Simulation summary

Task: estimate the PET-OMAD-S (machine-learned potential) result for Cd4SSe2Te in Pmm2, No. 25 (uniaxial strain ∥ [010]: +1%).
Answer: volume 29 Å³ per atom

Q: What does AM05 give for Ti3Mn in Pm-3m, No. 221?
A: The volume is 15 Å³ per atom.

Task: estimate the PET-OMat-S+D3(BJ) (machine-learned potential) result for InGaAs2 in Cm, No. 8.
Answer: volume 26 Å³ per atom

Q: What does r²SCAN give for Cu2InAlO4 in P-3m1, No. 164?
A: The electron effective mass is 0.55 electron masses.

In experiments on unstrained MgCO3 (R-3c), the volume is 9.31 Å³/atom (297 K, diffraction).
Task: estimate the optB88-vdW result for calcite-type MgCO3 (+3% biaxial strain parallel to (0001)).
Answer: volume 10 Å³ per atom

Task: estimate the PET-OMat-S (machine-learned potential) result for Hf3Zr2C4N in Cm, No. 8.
Answer: bulk modulus 233 GPa

Q: What does r2SCAN+D3(BJ) give for WMoS2Se2 in Cm, No. 8?
A: The volume is 19 Å³ per atom.

Task: estimate the GGA-PBE result for Y2GaSn2As in Amm2, No. 38 (uniaxial strain ∥ [100]: -1.6%) (remark: doubtful).
Answer: energy relative to the unstrained cell 1.853 meV/atom

Task: estimate the GGA-PBE result for CeAsO in P4/nmm, No. 129.
Answer: formation energy -2.1 eV per atom

Task: estimate the r²SCAN result for Sn2Si2CGe3 in R3m, No. 160.
Answer: theoretical band gap 0.0 eV

Task: estimate the SCAN result for In6Sb5N in P31m, No. 157.
Answer: theoretical band gap 0.0 eV

Measurements on CoB (Pnma) find a = 5.25, b = 3.042, c = 3.956 Å (powder X-ray diffraction, on the paper's own axes). Measurements on CoB (Pnma) at ambient pressure find a density of 7.25 g/cm³ (291 K).
Task: estimate the r²SCAN result for CoB in Pnma, No. 62 (under an applied pressure of 10 GPa).
Answer: lattice constant a 5.055 Å, lattice constant b 3.018 Å, lattice constant c 3.855 Å, density 7.877 g/cm³, mean distance to the nearest neighbour 1.937 Å and shortest distance from B to its first shell of neighbours 1.825 Å